Benchmark for BaCdAsF (P4/nmm)

Lattice constant c
- calculated, PBEsol: 9.451 Å
- calculated, PBE: 9.665 Å
- calculated, r2SCAN: 9.574 Å
- calculated, LDA: 9.246 Å
- measured: 9.547 Å (powder)

Lattice constant a
- calculated, PBEsol: 4.379 Å
- calculated, LDA: 4.333 Å
- calculated, PBE: 4.454 Å
- calculated, r2SCAN: 4.427 Å
- measured: 4.401 Å (powder)